Simulation summary

At the DFT (r2SCAN) level, Al3Cu2FeZrSc2 [No. 38] shows an absolute value of eQV_zz/h at the zirconium nucleus of 9.08 MHz, a maximum zirconium nuclear quadrupole resonance (NQR) frequency of 2.47 MHz, an electric field gradient (EFG) Vzz at iron nuclei of -4.34 ×10²¹ V/m², a Fe quadrupolar asymmetry parameter ηQ of 0.42, an electric field gradient (EFG) Vzz at copper nuclei of -3.85 ×10²¹ V/m² and a Cu quadrupolar asymmetry parameter ηQ of 0.92.

At the DFT (r2SCAN) level, MnCu3 [I4/mmm] shows a Mn 3d partial density of states at the Fermi level per eV per Mn atom of 0.30 and a Cu 3d partial density of states at the Fermi level per eV per Cu atom of 0.083.

At the DFT (r2SCAN) level, MgP4 [No. 92] shows a mh (∥ ab) of 2.2 mₑ and a c-axis hole effective mass of 2.4 mₑ.

According to DFT (r2SCAN), YMg [Cmmm] has an enthalpy of formation of -0.07 eV per atom. As measured, YMg (Pm-3m) has a formation enthalpy of -25.2 kJ/mol, or -0.1306 eV/atom (powder).

According to DFT (r2SCAN), Ga3PdY [No. 62] has an enthalpy of formation of -0.69 eV per atom.

According to DFT (r2SCAN), Ir2TaScLa [No. 119] has a Re(ε) at 633 nm of -1.1 and an ε2 at 633 nm of 24.

According to r2SCAN+rVV10, CsTl2SbBr6 [R3] has an electron eff. mass (ab plane) of 1.7 mₑ and an effective electron mass in the c direction of 3.9 mₑ.

At the DFT (r2SCAN) level, Pd5AuP [P4/mmm] shows a Fermi-level density of states g(EF) in the presence of SOC of 0.42 per eV per atom.

At the DFT (r2SCAN) level, AlCu6Hf [No. 25] shows a Fermi-level density of states of 0.37 per eV per atom.

According to r2SCAN+U shifted to the HSE06 gap, Rb3V3O8 [P-3m1] has a static refractive index n(0) of 1.95, a high-frequency dielectric constant of 3.78, a n(589 nm) of 2.01, a birefringence Δn at long wavelengths of 0.014, an optical anisotropy Δn (589 nm) of 0.034 and a V-number of 17.

According to DFT (r2SCAN), Re2MgBa4O12 [No. 160] has an electron DOS mass mde of 5.3 mₑ, an effective density of states for electrons at T = 300 K of 3.1e+20 per cm³, a CB1–CB2 separation of 0.03 eV, an effective mass (holes) of 5.4 mₑ, a valence-band density-of-states effective mass of 4.5 mₑ and a NV (300 K) of 2.4e+20 per cm³.

According to DFT (r2SCAN), La4Ag3Au [P4/mmm] has an enthalpy of formation of -0.41 eV per atom.

At the DFT (r2SCAN) level, Ir3S8 [R-3] shows a volume per atom of 16.7 A^3/atom.

At the DFT (r2SCAN) level, EuIn4 [C2/m] shows a shortest In–In distance of 2.87 angstrom and a NN Eu–In separation of 3.39 angstrom.

At the GW (G0W0 from r2SCAN) level, ZnCu2GeSe2S2 [No. 42] shows a quasiparticle weight at the valence band maximum of 0.69 and a spectral weight of the quasiparticle peak at the CBM of 0.74.

At the r2SCAN+rVV10 level, C6H4BrCu2N5 [No. 9] shows a rigidity modulus of 18.2 GPa, a Young modulus of 46.6 GPa, a Poisson's ratio ν of 0.28, a density of 2.91 g cm⁻³, a bulk modulus B of 22.3 GPa and a universal elastic anisotropy index of 7.1.